How well do first-principles methods describe C6H6Cl2N4O2 (P-1)?

### Volume
| source | value | notes |
|---|---|---|
| r²SCAN+rVV10 | 11.39 Å³/atom | calculated |
| lab | 11.90 Å³/atom | 150 K, diffraction |